First-principles data

ZrBaP2 [P4/nmm, tetragonal] / r²SCAN / V/N 28.8 Å³ per atom
Ti2SiMoC4 [P3m1, trigonal] / GGA-PBEsol / V/N 12.1 Å³ per atom
CoPS [P21/c, monoclinic] / GGA-PBEsol / V/N 13.0 Å³ per atom
Hf2Ti3W2N7 [R3m, rhombohedral] / PET-OMat-S (machine-learned potential) / V/N 10.4 Å³ per atom
BiIn2Cu3 [Amm2, orthorhombic] / PET-MAD-S 1.6 (machine-learned potential) / V/N 19.5 Å³ per atom
Ti6Fe2Co3Ir [I4mm] / GGA-PBEsol / V/N 13.0 Å³ per atom
rhombohedral Sb2Te3 / SCAN+rVV10 / V/N 32.3 Å³ per atom [measured: volume = 31.24 Å³/atom (diffraction)]
Al4RhIr2 [R-3m, rhombohedral] / N12 / V/N 14.5 Å³ per atom
PtCo3 [I4/mmm, tetragonal] / MEAM (force field) / V/N 12.5 Å³ per atom
Cu4RhSc5 [P4/mmm, tetragonal] / PET-OMAD-S (machine-learned potential) / V/N 16.4 Å³ per atom
NiLi2Br5 [Cm, monoclinic], +1.6% (010) biaxial strain / PET-OMat-S (machine-learned potential) / V/N 27.0 Å³ per atom
ZrPo [P63/mmc, hexagonal], uniaxial strain ∥ [1-100]: +0.5% / GGA-PBEsol / V/N 25.2 Å³ per atom [measured: unstrained ZrPo (P63/mmc): volume = 24.30 Å³/atom (diffraction)]
Au2SrBaS2F2 [P4mm, tetragonal] / vdW-DF2 / V/N 21.9 Å³ per atom
Sc2CdSiO6 [R3, rhombohedral] / r²SCAN / V/N 10.8 Å³ per atom
InYO2 [Cccm] / r²SCAN / V/N 14.8 Å³ per atom
MoAs2 [C2/m, monoclinic], -1% (010) biaxial strain / GGA-PBEsol / V/N 16.4 Å³ per atom [measured: unstrained MoAs2 (C2): volume = 16.77 Å³/atom (diffraction)]
Ag2NiFe [P4mm, tetragonal] / optPBE-vdW / V/N 14.9 Å³ per atom
ZnTi2N [R-3m, rhombohedral] / PET-MAD-S 1.6 (machine-learned potential) / V/N 12.9 Å³ per atom
Li2ReO3 [R-3c] / r²SCAN (remark: not the ground state; doubtful) / V/N 8.9 Å³ per atom [measured: Li2ReO3 (R3c): volume = 8.79 Å³/atom (diffraction)]
Hg4STe3 [P-43m], +0.75% biaxial strain in the (001) plane / r²SCAN / V/N 33.2 Å³ per atom
MnTiBr6 [R-3] / GGA-PBEsol / V/N 25.7 Å³ per atom
SrGeF6 [Fm-3m] / r²SCAN-L / V/N 18.7 Å³ per atom
AuMoZr2 [P4/mmm, tetragonal] / MACE-MPA-0 (machine-learned potential) / V/N 19.2 Å³ per atom
PdPtGe2 [Pmn21, orthorhombic] / GGA-PBEsol / V/N 16.0 Å³ per atom
Re2S2TeSe [Imm2, orthorhombic] / PET-MAD-S 1.6 (machine-learned potential) / V/N 20.1 Å³ per atom
BiGaCl6 [R-3] / SevenNet-0 (machine-learned potential) / V/N 27.3 Å³ per atom
La3CuSnS7 [P63] / r²SCAN / V/N 23.7 Å³ per atom
Ga4CdP4S [R3m, rhombohedral] / HSE / V/N 21.2 Å³ per atom
stannite-type SnCdCu2S4 / AM05 / V/N 21.0 Å³ per atom
CsRbMnF5 [Pmmm] / r²SCAN / V/N 20.1 Å³ per atom
SnTiCa2O6 [Fm-3m, cubic] / SevenNet-0 (machine-learned potential) / V/N 12.6 Å³ per atom
WMgCd2O6 [P21/c, monoclinic] / GGA-PBEsol / V/N 11.4 Å³ per atom